DFT results

With r²SCAN0, we obtain for Cu₂SnGeO₆ (R3) a largest spin moment on one atom of 0.731 μB.
Calculations on CdCoF₄ (Cmmm) (FM spin arrangement) with HSE03 yield a largest spin moment on one atom of 2.782 μB.
Calculations on Sr₂GeMnO₆ (P3̄m1) with PBE+U (remark: not the ground state) yield a largest spin moment on one atom of 2.881 μB.
With DFT-PBE, we obtain for V₂Mn₃Ga₆ (Pmmn) a largest spin moment on one atom of 2.930 μB.
Calculations on B2 HfCo (Pm-3m) (at 4 GPa) with MS2 (remark: not the ground state; doubtful) yield a largest spin moment on one atom of 1.237 μB.
With revPBE, we obtain for CdSnCu₂O₄ (C2) (remark: doubtful: the run may have ended in a false, metastable or unconverged electronic or spin state) a largest spin moment on one atom of 0.002 μB.
Calculations on NiPS₃ (nickel thiophosphate) (C2/m) (+1.5% (001) biaxial strain, out-of-plane dimension fixed) with DFT (LDA) yield a largest spin moment on one atom of 1.047 μB. As measured, unstrained NiPS3 (monoclinic layered honeycomb, C2/m) has an ordered moment of 1.05 μB (for Ni, quoted from earlier experiment).
Calculations on SrCo₄O₇ (C2/c) with PBE+U yield a largest spin moment on one atom of 2.880 μB.